| formula | space group | system | theory | remark | result | measured |
|---|---|---|---|---|---|---|
| strontium manganese chloride SrMnCl$_{4}$ | I4$_{1}$/a | - | r²SCAN+U+rVV10 | - | formation energy -2.2 eV/atom | - |
| Sc$_{3}$BO$_{6}$ | Pnma | - | r²SCAN | - | electronic permittivity by r2SCAN 3.94 | - |
| Sr2MnGaO5 | Ima2 | - | r²SCAN | - | magnetic moment 0.0 μB/atom | - |
| ErAsTe | Pnma | (101) surface | r²SCAN+rVV10 | 4f levels left out | ionization potential 4.3 eV | - |
| Th2S3-type Ti$_{2}$O$_{3}$ | - | - | r²SCAN, at 300 K with vibrations | - | volume at 300 K with vibrations by r2SCAN 9.10 Å³ per atom | Ti2O3 (R-3c): volume = 10.44 Å³/atom (diffraction) |
| α-P$_{4}$S$_{4}$ | - | - | the Bethe-Salpeter equation for an X-ray absorption spectrum (on r²SCAN's bands) | at one of S's 3 sites | cross-section at the first peak of the S K edge by the Bethe-Salpeter equation 0.38 Mb | - |
| barium yttrium silver sulfide Ba$_{2}$YAg$_{5}$S$_{6}$ | C2/m | - | r²SCAN | - | bulk modulus 58 GPa | - |
| niobium vanadium oxide Nb$_{4}$VO$_{12}$ | P1 | - | r²SCAN+U | - | formation energy -2.9 eV/atom | - |
| zirconium palladium carbide Zr$_{3}$PdC | Cmcm | temperature: 300 | Boltzmann equation in PET-MAD, on a structure that the potential relaxed and DFT didn't | - | mean width of the phonons, as a share of their frequency, at 300 K by the Boltzmann equation in a learned potential 0.83 %; share of the lattice thermal conductivity that is tunnelling between modes at 300 K by the Boltzmann equation in a learned potential 1.85 %; share of the heat-carrying phonons' scattering that is by four-phonon collisions at 300 K by the Boltzmann equation in a learned potential 5.6 %; free path beyond which half of the heat is carried at 300 K by the Boltzmann equation in a learned potential 22.7 nm | - |
| cadmium manganese tin oxide CdMn$_{2}$SnO$_{6}$ | R3 | - | r²SCAN | without LO-TO splitting | highest zone-center phonon 602 cm-1 | - |
| RbV3O8 | P21/m | - | r²SCAN+rVV10 | - | calculated band gap 2.3 eV | - |
| silver zinc tin sulfide Ag$_{2}$ZnSnS$_{4}$ | I$\bar{4}$2m | - | Boltzmann equation in the hybrid HSE06 | - | share of the lattice thermal conductivity that is tunnelling between modes at 300 K by the Boltzmann equation in HSE06 5.99 %; ratio of the best direction's lattice thermal conductivity to the worst's at 300 K by the Boltzmann equation in HSE06 1.34; lattice thermal conductivity in its worst direction at 300 K by the Boltzmann equation in HSE06 1.67 W/(m K); mean width of the phonons, as a share of their frequency, at 300 K by the Boltzmann equation in HSE06 3.28 %; mean lattice thermal conductivity in HSE06 at 300 K 2.04 W/(m K) | - |
| hexagonal MnSb | - | (20$\bar{2}$1)-oriented surface | r²SCAN | - | surface energy 0.8 J/m2 | - |
| BaPbGeO5 | C2/c | - | r²SCAN | - | formation energy -1.9 eV/atom | - |
| CsZn4P3 | P4/mmm | - | r²SCAN+rVV10 | - | bulk modulus 47 GPa | - |
| Na$_{2}$Sn(C$_{2}$O$_{4}$)$_{2}$ | C2/c | - | r²SCAN | - | formation energy -1.5 eV/atom | - |
| barium tin antimonide BaSnSb$_{2}$ | P2$_{1}$/m | - | r²SCAN+rVV10 | - | width of the hyperbolic range of photon energy 0.00 eV; chroma C* 3; lightness L* 77; redness a* -3; yellowness b* 0.0; share of sunlight that a flat surface absorbs 51 % | - |
| nickel platinum silicide NiPtSi$_{2}$ | P2$_{1}$/m | (210)-oriented surface, spin-paired calculation | r²SCAN | - | surface energy 1.6 J/m2 | - |
| calcium zinc oxide CaZn$_{7}$O$_{8}$ | P3m1 | - | r²SCAN | - | lattice thermal conductivity in its best direction at 300 K by the Boltzmann equation in r2SCAN 13.66 W/(m K) | - |
| MgMnP$_{2}$O$_{7}$ | C2 | - | r²SCAN+U | - | volume 11 Å³/atom | - |
| zirconium nitride Zr$_{5}$N$_{2}$ | C2/c | (310)-oriented surface | r²SCAN | - | surface energy 2.0 J/m2 | - |
| AgCdGaTe3 | Cc | (010) surface | r²SCAN+rVV10 | - | ionization potential 5.2 eV | - |
| ZnAl5 | P-3m1 | - | r²SCAN, from the optical spectrum | - | plasma energy of the free electrons 10.12 eV | - |
| potassium calcium bismuth oxide K$_{3}$Ca$_{2}$BiO$_{6}$ | C2/m | - | r²SCAN | - | volume 16 Å³/atom | - |